formula & space group & case & functional & remark & magnetic moment per atom [μ_B/atom] & experiment \\
\hline
CsAgMnF6 & Imma & - & PBE+U & - & 0.4 & - \\
AgCrF$_{3}$ & I4/mcm, no. 140 & spins alternating (101) planes & PBE+U & - & 0.0 & - \\
Fe5Pt2Ni4Ag & Pmm2 & +0.75% shear strain between [010] and [001] & TPSS & - & 1.4 & - \\
CaCr7O12 & Im-3 & - & DFT-r2SCAN & - & 1.0 & - \\
Ag$_{6}$Cr$_{2}$MnF$_{18}$ & P$\bar{3}$m1, no. 164 & - & DFT-r2SCAN & - & 0.3 & - \\
Co2PdPtNi2 & P3m1 & +1.6% uniaxial strain along [0001], other dimensions held & DFT-PBEsol & - & 0.9 & - \\
MnZnNi4O8 & F-43m & - & PBE+U & - & 0.6 & - \\
AuMn & Pm$\bar{3}$m, no. 221 & on the lattice of VMn & DFT-PBEsol & - & 1.6 & - \\
Ca$_{2}$TiMnO$_{6}$ & P4/mmm, no. 123 & - & DFT-PBE & not the ground state & 0.3 & - \\
Mn$_{2}$AsP$_{2}$ & P6$_{3}$/mmc, no. 194 & on the lattice of Mn2SbP2 & rev-vdW-DF2 & - & 0.8 & - \\
HfCo2 & Fd-3m & on the lattice of TiCo2 & DFT-PBEsol & - & 0.0 & - \\
Heusler MnCo$_{2}$Ge & - & - & DFT-PBEsol & doubtful & 1.2 & saturation moment per atom = 1.278 μB (saturation magnetisation) \\
Ca$_{3}$Fe$_{2}$O$_{6}$ & I4/mmm, no. 139 & on the lattice of Sr3Fe2O6 & DFT (LDA) & doubtful & 0.6 & - \\
VNbO4 & Cmmm & - & DFT-PBE & - & 0.3 & - \\
NdAuAl & P63/mmc & - & DFT-PBE & - & 1.2 & - \\
TiVS3Se & P3m1 & - & r2SCAN+rVV10 & - & 0.2 & - \\
Ag$_{2}$Ni$_{3}$SbO$_{8}$ & R$\bar{3}$m, no. 166 & - & DFT-r2SCAN & - & 0.2 & - \\
MgFeO$_{2}$ & C2/m, no. 12 & - & HSEsol & not the ground state & 0.0 & - \\
VS$_{2}$ & P6$_{3}$/mmc, no. 194 & - & PBE+D3(BJ) & - & 0.2 & - \\
BaNi$_{2}$P$_{2}$O$_{8}$ & R$\bar{3}$, no. 148 & +1.5% biaxial strain in the (10-10) plane & DFT-PBEsol & - & 0.0 & - \\
ZrTi2CrC4 & C2/m & - & DFT (LDA) & - & 0.1 & - \\
Zr$_{4}$MnAs & P4/mcc, no. 124 & - & DFT-PBE & - & 0.0 & - \\
BaFe2O4 & P6322 & - & LAK & - & 0.0 & - \\
Fe$_{4}$Ni & Fmmm, no. 69 & - & DFT-r2SCAN & - & 2.2 & Fe0.8Ni0.2 (alloy): saturation moment per atom = 2.22 μB \\